Ta2CS (space group Amm2), +1.6% biaxial strain in the (001) plane / DFT-PBEsol / volume 14.4 Å³ per atom
CdGePbSe₄ (space group I4̄) / PET-MAD-S 1.6 (machine-learned potential) / volume 32.0 Å³ per atom
Ag2Cu2PF (space group P4mm), at 10 GPa / DFT (LDA) / volume 12.6 Å³ per atom
MoSTe (space group R3m), [11̄00] axis strained uniaxially by +2% / rVV10 / volume 22.2 Å³ per atom
ordered Cd₀.₅Zn₀.₅Se (space group R3m) / AM05 / volume 25.9 Å³ per atom
BiNbSe₄ (space group Cmmm) / PET-MAD-S 1.6 (machine-learned potential) / volume 28.2 Å³ per atom
α-N₄Si₃ / PET-OMat-S+D3(BJ) (machine-learned potential) / volume 10.5 Å³ per atom; vs measured: volume 10.49 Å³/atom (diffraction)
Ag₂PbS₄Sn (space group C2/m) / DFT-PBEsol / volume 20.2 Å³ per atom